{"formula": "titanium hafnium carbide (Ti₃HfC₄)", "sg": "Cmmm", "xc": "HSE06 hybrid DFT", "remark": "doubtful: it includes the strain energy of another functional's geometry", "formation energy [eV per atom]": -0.99}
{"formula": "wurtzstannite CZTS", "case": "under an applied pressure of 8 GPa", "xc": "HSE06 hybrid DFT", "volume [Å³ per atom]": 18.4, "observed": "Cu2ZnSnS4 (I-4) at ambient pressure: volume = 20.02 Å³/atom (293 K, diffraction)"}
{"formula": "Ta-Nb-Zn-Tl compound TaNbZn₄Tl₂", "sg": "P4/mmm", "case": "biaxial ε_∥ = +0.5%, (110) plane", "xc": "PET-OMat-S (machine-learned potential)", "volume [Å³ per atom]": 17.8}
{"formula": "Cu₂SiSe₃", "sg": "Cm", "case": "Imm2-ordered", "xc": "rSCAN", "remark": "doubtful: it includes the strain energy of another functional's geometry", "energy relative to the Cc order [meV/atom]": 8.071}
{"formula": "vanadium dioxide (VO₂)", "sg": "Pa3̄", "xc": "SOGGA11", "net magnetic moment [μB per atom]": 0.33}
{"formula": "calcium scandium antimonide (CaScSb₂)", "sg": "I4/mmm", "case": "biaxial ε_∥ = +1.2%, (001) plane", "xc": "rMS-RPBEl", "density of states within about 0.2 eV of the Fermi level [states/eV per atom]": 0.683}
{"formula": "C2H6Se2", "sg": "P212121", "xc": "r2SCAN+rVV10", "volume [Å³ per atom]": 12.2}
{"formula": "Pt4NiCu5", "sg": "P4/mmm", "case": "-1% biaxial strain in the (001) plane", "xc": "DFT (PBEsol)", "volume [Å³ per atom]": 12.8}
{"formula": "Ru-Ir-Co compound RuIrCo", "sg": "P3m1", "xc": "optB88-vdW", "density of states within about 0.2 eV of the Fermi level [states/eV per atom]": 1.092, "spin polarisation near the Fermi level [%]": 1.54, "largest spin moment on one atom [μB]": 1.424}
{"formula": "yttrium tantalum sulfide (YTaS₄)", "sg": "P2/m", "xc": "r2SCAN+D3(BJ)", "hole mass (harmonic mean over directions) [m_e]": 0.664, "shear modulus (Hill average) [GPa]": 25.65, "Young's modulus (Hill average) [GPa]": 62.32, "Poisson's ratio (Hill average)": 0.215}
{"formula": "Ag-Cu compound Ag₅Cu₃", "sg": "P2/m", "xc": "r2SCAN+rVV10", "formation energy [eV per atom]": 0.08}
{"formula": "zinc aluminum tin oxide (ZnAl₂SnO₆)", "sg": "R3", "xc": "HSE06 hybrid DFT", "onset of strong absorption (10 per μm) [eV]": 5.869, "reflectance at 589 nm [%]": 8.362, "refractive index at 589 nm": 1.814, "extinction coefficient at 589 nm": 0.000, "refractive index at 193 nm": 2.062, "extinction coefficient at 193 nm": 0.228}
{"formula": "Hf3Zr2Co2", "sg": "C2/m", "xc": "SevenNet-0 (machine-learned potential)", "bulk modulus [GPa]": 112}
{"formula": "Sr₄N₂HCl", "sg": "R3̄m", "xc": "PET-OMAD-S (machine-learned potential)", "formation energy [eV per atom]": -1.12}
{"formula": "Lu₆P₂SbAs₃", "sg": "Cm", "xc": "HSE06 hybrid DFT", "remark": "doubtful: it includes the strain energy of another functional's geometry", "formation energy [eV per atom]": -1.61}
{"formula": "CaCoNiSi2", "sg": "I-4m2", "xc": "HSE06 hybrid DFT", "remark": "doubtful: a missing or small moment may come from starting with too little spin, or none", "density of states within about 0.2 eV of the Fermi level [states/eV per atom]": 0.484}